Benchmark for HgC4N2H4Cl2 (C2/m)

Volume. Calculations give 12.85 Å³/atom with r2SCAN+rVV10. Measurements give 13.67 Å³/atom (293 K, diffraction).